Calculated properties

Formula, Symmetry, Theory, Remark, Result, experimental value
In4AlAs2Bi3, Imm2, SOGGA, -, volume 32.2 A^3/atom, -
tetragonal Ga3B2As5, I-4m2, DFT-r2SCAN, without LO-TO splitting, highest phonon wavenumber at q = 0 (without LO–TO splitting) 614 cm-1, -
tetragonal cupric oxide, P42/mmc, DFT-PBEsol, -, volume 10.7 A^3/atom, CuO (C2/c): volume 10.11 Å³/atom (diffraction)
monoclinic Nb4CN, C2/m, MS-PBEl, doubtful: it includes the strain energy of another functional's geometry, E_f -0.66 eV atom⁻¹, -
orthorhombic copper gallium oxide, Pna21, B1WC, -, calculated band gap 1.24 eV, "band gap 1.47 eV (powder, diffuse reflectance absorption edge)"
Ag4Pd2GaAl, P-6m2, optB86b-vdW, -, volume 17.2 A^3/atom, -
monoclinic In2AlPAs2, Cm, DFT-r2SCAN, -, calculated lowest direct band-gap energy E_dir 1.128 eV, -
KLiSe6At2, R3, DFT-HSE06, -, lowest zone-centre optic mode frequency (negative when imaginary) -53.33 cm-1, -